{"compound": "LaPtAl₃", "space_group": "No. 107", "method": "PET-OMAD-S (machine-learned potential)", "volume [Å³/atom]": 19.9}
{"compound": "ordered YAs₀.₇₅Sb₀.₂₅", "space_group": "No. 65", "method": "DFT-r2SCAN", "energy of formation [eV/atom]": -1.71}
{"compound": "Ba₂GaNbO₆", "space_group": "No. 225", "method": "DFT-r2SCAN", "lowest optical phonon at the zone centre (negative if imaginary) [cm⁻¹]": 130.8, "mean electronic relative permittivity": 4.712, "long-wavelength refractive index (mean over directions)": 2.171, "birefringence (extraordinary less ordinary index)": 0.000}
{"compound": "Hf₂WSb", "space_group": "No. 123", "method": "DFT-PBEsol", "phonon-limited resistivity at 300 K [μΩ cm]": 30.7}
{"compound": "B11 TiAu", "space_group": "No. 129", "system": "+3.38% shear strain between [110] and [001]", "method": "DFT-r2SCAN", "density of states within about 0.2 eV of the Fermi level [states/eV per atom]": 0.493, "mean Fermi velocity [10⁵ m/s]": 4.386, "energy relative to the unstrained cell [meV/atom]": 5.408, "shear stress [GPa]": 3.115}
{"compound": "stannite Cu₂HgSiTe₄", "space_group": "No. 121", "method": "DFT-HSE06", "calculated band gap [eV]": 0.86}
{"compound": "Ca₆HfS₈", "space_group": "No. 225", "method": "MVS", "calculated band gap [eV]": 2.98}
{"compound": "Al4PN2Sb", "space_group": "P-4m2", "method": "DFT-PBEsol", "bulk modulus [GPa]": 109}
{"compound": "LiYRhAs", "space_group": "F-43m", "method": "PET-MAD-S 1.6 (machine-learned potential)", "bulk modulus [GPa]": 102}
{"compound": "K4PtP2S8", "space_group": "P-1", "method": "B3LYP", "volume [Å³/atom]": 29.3}
{"compound": "MgScZnGa", "space_group": "No. 47", "method": "DFT-HSE06", "volume [Å³/atom]": 18.3}
{"compound": "Na₃Sr₃AsSb₂", "space_group": "No. 189", "method": "r2SCAN+D4+SOC", "volume [Å³/atom]": 30.2}
{"compound": "CaAg2S2", "space_group": "P-3m1", "method": "DFT (LDA)", "volume [Å³/atom]": 19.1}
{"compound": "pyrite-type SiO2", "space_group": "Pa-3", "method": "DFT-HSE06", "calculated band gap [eV]": 6.64, "expt.": "SiO2 (P3121): band gap 8.6 eV (XPS valence edge plus core-level electron energy loss onset)"}
{"compound": "Pt₂PdGe", "space_group": "No. 69", "system": "on the lattice of Pt2NiGe", "method": "DFT-PBEsol", "remark": "doubtful", "electron-phonon coupling constant λ": 0.095, "electrons' mean free path at 300 K [nm]": 15.63}
{"compound": "In₄GaAlP₆", "space_group": "No. 156", "method": "DFT-PBEsol", "remark": "doubtful: two programs disagree under PBEsol", "energy of formation [eV/atom]": -0.27}